DFT (PBEsol) predicts that Y2GeSiO7 [C2/m, No. 12] (uniaxial strain ∥ [100]: -3%) has a distance from Ge to its farthest first-shell neighbor of 1.751 Å and a ⟨ε⊥⟩ of 1.299 %.
DFT (PBEsol) predicts that KCrF3 [Pm-3m] (at 4 GPa) has an average volume per atom of 13.4 Å3/atom. As measured, KCrF3 (I4/mcm) at ambient pressure has a volume of 14.69 Å³/atom (diffraction).
r²SCAN+rVV10 gives GaInSeTe [P-6m2, No. 187] (+1% biaxial strain parallel to (0001)) a lowest ω_opt(Γ) (< 0 if imaginary) of 18.81 1/cm.
HSE06 hybrid DFT gives a two-dimensional structure of SnSe (isotropic in-plane strain of +4.5%) a CBM depth below vacuum of 3.45 eV.
DFT (PBEsol) predicts that Sn4Ni3 [C2/m, No. 12] (uniaxial strain ∥ [001]: -0.5%) has an electronic density of states near the Fermi level (within about 0.2 eV) of 0.408 states/eV per atom, an E_strain of 0.197 meV/atom and an axial stress under uniaxial loading (tensile positive) of -0.685 GPa.
DFT (PBEsol) gives Na3In3P2 [Pmmm] (on the lattice of Na3Li3P2) a mean nearest-neighbor separation of 2.637 Å and a mean first-shell distance at the In site of 2.742 Å.
DFT (PBE) gives Ga3Al2N2Sb3 [Imm2] an electronic density of states near the Fermi level (within about 0.2 eV) of 0.152 states/eV per atom.
DFT (PBEsol) predicts that SnSi3O8 [Immm, No. 71] has a static dielectric constant ε0 of 26.4.
DFT (PBE) predicts that TiFe2C [Fm-3m] (remark: doubtful) has an electronic density of states near the Fermi level (within about 0.2 eV) of 0.088 states/eV per atom.
DFT (PBEsol) predicts that h-ScN [P63/mmc] has a lowest ω_opt(Γ) (< 0 if imaginary) of 240.8 1/cm.
vdW-DF-C09 predicts that AlInP2 [R3m, No. 160] (keeping the GaAlP2 lattice) has a computed smallest direct gap of 2.176 eV. Experiment gives Al0.5In0.5P (alloy, F-43m) a smallest direct gap of 2.69 eV (film, 5 K).
PET-OMat-S (machine-learned potential) gives Ti4BNS2 [P-3m1] an isotropic shear modulus μ (Hill approximation) of 112.2 GPa, a VRH-averaged elastic modulus E of 273.6 GPa, a C11 of 276.5 GPa, a C12 of 83.51 GPa, a C13 of 108.4 GPa and a C33 of 310.9 GPa.
rSCAN predicts that CuZnTe2 [Pmc21] (remark: doubtful: it includes the strain energy of another functional's geometry) has a formation enthalpy of -0.26 eV per atom.
r2SCAN meta-GGA gives Al2Mn2CaO7 [C2/c, No. 15] a magnetization M of 0.67 μB per atom.
PBE+D3(BJ) predicts that Bi4SSe3I4 [Pm] has a mean first-shell distance at the Bi site of 2.943 Å.
rev-vdW-DF2 predicts that Bi2Sn2Te5 [R3m, No. 160] has a D_calc of 6.930 g/cc, a mean nearest-neighbor separation of 3.070 Å, a unit-cell parameter a of 4.417 Å, a unit-cell edge length c of 55.04 Å and a mean distance between the tin site and the 3 closest atoms of 3.009 Å.
DFT (PBEsol) predicts that β-Sn [I41/amd] (-3% biaxial strain in the (001) plane) has an electronic density of states near the Fermi level (within about 0.2 eV) of 0.431 states/eV per atom, an avg. Fermi velocity vF of 12.94 10⁵ m/s, an E_strain of 21.53 meV/atom and a mean in-plane normal stress in the tension-positive convention of -4.388 GPa.
PET-OMAD-S (machine-learned potential) predicts that W2ZnMgO8 [P2, No. 3] (uniaxial strain ∥ [001]: +1%) has an average volume per atom of 11.0 Å3/atom.
HSE06 hybrid DFT gives layered alpha-AlLiO2 a computed electronic band gap of 8.34 eV.
LAK predicts that ZnLi [Pm-3m, No. 221] has a formation enthalpy of -0.14 eV per atom.
DFT (PBE) gives a two-dimensional structure of GeS (isotropic in-plane strain of +1.2%) (remark: doubtful: it relaxed to a cell whose proportions differ from the given one's by over 8%) a harmonic average of the effective mass of holes over crystal directions of 0.853 m₀, an E_strain of 1.147 meV/atom and an average in-plane stress (tensile positive) of 0.529 N/m.
PET-OMAD-S (machine-learned potential) gives Sn2Ga3Au3 [Pmm2, No. 25] a formation enthalpy of -0.03 eV per atom.
rSCAN predicts that LiRhPtBi [F-43m] has an avg. Fermi velocity vF of 3.026 10⁵ m/s.
DFT (PBEsol) predicts that Al3CoPt4 [P3m1, No. 156] has a formation enthalpy of -0.54 eV per atom.
MACE-MPA-0 (machine-learned potential) predicts that MgFeO2 [P4/mmm] has a C11 of 265.9 GPa, a C12 of 185.8 GPa, a C13 of -6.99 GPa, a C33 of 235.2 GPa and a C44 of -8.50 GPa.
r2SCAN meta-GGA predicts that B1 SrS has a computed electronic band gap of 2.92 eV. In the lab, SrS (Fm-3m) shows a band gap of 4.1 eV (298 K).
PBE+U predicts that VCs2Ge3O9 [P6_3/m, No. 176] has a formation enthalpy of -2.22 eV per atom.
DFT (PBEsol) gives Ni3PtSi4 [Pm, No. 6] (under 2.5 GPa pressure) an electronic density of states near the Fermi level (within about 0.2 eV) of 0.292 states/eV per atom.
TPSS gives half-Heusler MnIrSb (uniaxial strain ∥ [001]: -1.2%) an electronic density of states near the Fermi level (within about 0.2 eV) of 0.481 states/eV per atom, an avg. Fermi velocity vF of 4.236 10⁵ m/s, an electron spin polarization in an energy window around EF of 47.25 % and a highest spin magnetic moment among all atomic sites of 3.258 μB.
PET-OMAD-S (machine-learned potential) predicts that α-NaOH [Cmcm, No. 63] has an average volume per atom of 10.4 Å3/atom. As measured, NaOH (P21/m) has a volume of 10.98 Å³/atom (diffraction).
DFT (PBEsol) predicts that AlIn5N6 [Cm, No. 8] (under 7.5 GPa pressure) has a distance from N to its farthest first-shell neighbor of 2.177 Å and a relative volume change of -4.582 %.
revPBE gives Zn5SeTe4 [C2/m, No. 12] an electronic density of states near the Fermi level (within about 0.2 eV) of 0.315 states/eV per atom.